DFT-PBE run on trigonal HgTe₄Zn₃ (space group P3m1) finished: cell volume per atom = 31.3 Å³ per atom
PBE+D3(BJ)-ATM run on rhombohedral O₃SnZr (space group R3m), biaxially strained by -0.5% in the (0001) plane finished: cell volume per atom = 14.7 Å³ per atom
DFT (LDA) run on ScTaO4 (space group P21), +1.5% biaxial strain in the (100) plane finished: cell volume per atom = 10.7 Å³ per atom
SevenNet-l3i5 (machine-learned potential) run on Ca2SnTeO6 (space group C2/m), +0.5% biaxial strain in the (001) plane finished: cell volume per atom = 13.8 Å³ per atom
PW91 run on tetragonal AsB₂N (space group P4̄m2) finished: cell volume per atom = 9.8 Å³ per atom
MACE-MPA-0 (machine-learned potential) run on rhombohedral CsH₆KO₆Sn (space group R3), biaxially strained by +2% in the (0001) plane finished: cell volume per atom = 12.7 Å³ per atom
MACE-MPA-0 (machine-learned potential) run on orthorhombic titanium orthosilicate (space group Cmmm) finished: cell volume per atom = 9.3 Å³ per atom
PET-OMat-S (machine-learned potential) run on rhombohedral Ge₇Si₃ (space group R3m), +3% axial strain in the [0001] direction finished: cell volume per atom = 23.2 Å³ per atom
DFT-PBEsol run on tetragonal Ge₅Sn (space group I4̄m2) finished: cell volume per atom = 24.7 Å³ per atom
DFT-PBEsol run on LiSb2 (space group Cmcm), +0.75% biaxial strain in the (100) plane finished: cell volume per atom = 23.7 Å³ per atom
WC run on monoclinic GeO₇SiY₂ (space group Cm) finished: cell volume per atom = 13.5 Å³ per atom
DFT-PBE run on orthorhombic HfN₂Zr (space group Pmmn) finished: cell volume per atom = 11.9 Å³ per atom
DFT-PBEsol run on monoclinic CrMoN₆Ti₄ (space group C2/m) finished: cell volume per atom = 9.2 Å³ per atom
DFT-PBE run on orthorhombic As₃In₄P (space group Amm2) finished: cell volume per atom = 28.8 Å³ per atom
DFT-PBE run on BiIn3O6 (space group R3), +2.4% biaxial strain in the (11-20) plane finished: cell volume per atom = 14.5 Å³ per atom
DFT-r2SCAN run on orthorhombic GaIn₂P₂Sb (space group Imm2) finished: cell volume per atom = 26.6 Å³ per atom
DFT-r2SCAN run on tetragonal tantalum tetrachloride (space group P4/mcc) finished: cell volume per atom = 29.5 Å³ per atom [experimental value: TaCl4 (C2/m): volume 24.57 Å³/atom (diffraction)]
PET-OMAD-S (machine-learned potential) run on tetragonal Al₄AsBi₂Sb (space group P4̄2m) finished: cell volume per atom = 28.8 Å³ per atom
DFT-PBEsol run on hexagonal CoMn (space group P6̄m2) (remark: doubtful) finished: cell volume per atom = 10.0 Å³ per atom
rev-vdW-DF2 run on trigonal BiHgS₂ (space group P3m1) finished: cell volume per atom = 31.3 Å³ per atom
DFT-PBEsol run on rhombohedral Sb (space group R-3m), at 3 GPa finished: cell volume per atom = 28.1 Å³ per atom [experimental value: Sb (R-3m) at ambient pressure: volume 30.14 Å³/atom (diffraction)]
DFT (LDA) run on rhombohedral AlAuI₄ (space group R3̄m) finished: cell volume per atom = 30.2 Å³ per atom
DFT-PBEsol run on hexagonal MoN₅W₄ (space group P6̄m2) finished: cell volume per atom = 10.1 Å³ per atom
DFT-PBE run on fcc cobalt, +0.5% axial strain in the [111] direction finished: cell volume per atom = 11.0 Å³ per atom [experimental value: unstrained Co (Fm-3m): volume 11.13 Å³/atom (291 K, diffraction)]